Computed values

Mo3WSe8 (Imm2, #44) by HSE06 hybrid DFT -> computed smallest direct gap 1.753 eV
LuSi2TaO8 (I-4, #82) by DFT (PBE) -> computed smallest direct gap 3.495 eV
MgZnCl4 (C2/m, #12), ε_biax = +1.6% in the (100) plane by HSE06@PBE -> computed smallest direct gap 5.681 eV
Zn2SSe (R3m, #160), ε_[0001] = +1.6%, uniaxial by HSE06@PBE -> computed smallest direct gap 2.479 eV
beta-GaN, ε_[111] = +1.5%, uniaxial by GW (G0W0 from PBE) -> computed smallest direct gap 2.452 eV; vs observed: unstrained GaN (F-43m): band gap 3.28 eV
SnGeO4 (Pnc2, #30) by rev-vdW-DF2 -> computed smallest direct gap 1.385 eV
antiperovskite Li3OF by DFT-LDA -> computed smallest direct gap 5.488 eV
Al2SeS (P-6m2, #187) by PBE+D3(BJ) -> computed smallest direct gap 2.349 eV
Na2SbNbO6 (R-3) by HSE06@PBE -> computed smallest direct gap 4.746 eV
ZnTa2O6 (P42/mnm, #136) by r2SCAN meta-GGA -> computed smallest direct gap 3.303 eV; vs observed: ZnTa2O6 (Pbcn): band gap 4.36 eV
Mg3ZnO4 (P4/mmm, #123) by revPBE -> computed smallest direct gap 3.720 eV
low cristobalite (SiO2) by PBE0 -> computed smallest direct gap 8.068 eV; vs observed: SiO2 (P42/mnm): optical gap 8.75 eV (single crystal, 290 K, optical absorption threshold)
Mg2Zn3S5 (R3m, #160) by PW91 -> computed smallest direct gap 2.249 eV
Na2O (Fm-3m, #225), ε_[111] = +1.2%, uniaxial by DFT (PBE) -> computed smallest direct gap 1.852 eV
In4Al2P5Sb (Pm) by PBE+D3(BJ) -> computed smallest direct gap 0.223 eV
Sc2O2S (I4/mmm) by RPBE -> computed smallest direct gap 2.294 eV
Ca6N2PAs (P4/mmm, #123) by PBE0@PBE -> computed smallest direct gap 2.440 eV
BaCu2Se2 (I4/mmm) by GW (G0W0 from PBE) -> computed smallest direct gap 0.891 eV; vs observed: BaCu2Se2 (Pnma): band gap 1.63 eV (diffuse reflectance)
GeS, 2D sheet, biaxial in-plane strain ε = +0.5% by HSEsol -> computed smallest direct gap 2.657 eV
Zr3SiO8 (Pmm2), on the lattice of Zr3TiO8 by DFT (PBEsol) -> computed smallest direct gap 2.289 eV
tetragonal LaOCl (P4/nmm) by HSE06 hybrid DFT -> computed smallest direct gap 5.732 eV
zincblende AlSb by GW (G0W0 from PBE) -> computed smallest direct gap 2.331 eV; vs observed: smallest direct gap 2.3 eV (zincblende, 295 K, critical point E0, electroreflectance)
ZrHf2O6 (C222, #21), constrained to the GeHf2O6 lattice by HSE06@PBE -> computed smallest direct gap 6.102 eV
LaLuSi2O7 (C2) by HSE06@PBE -> computed smallest direct gap 6.748 eV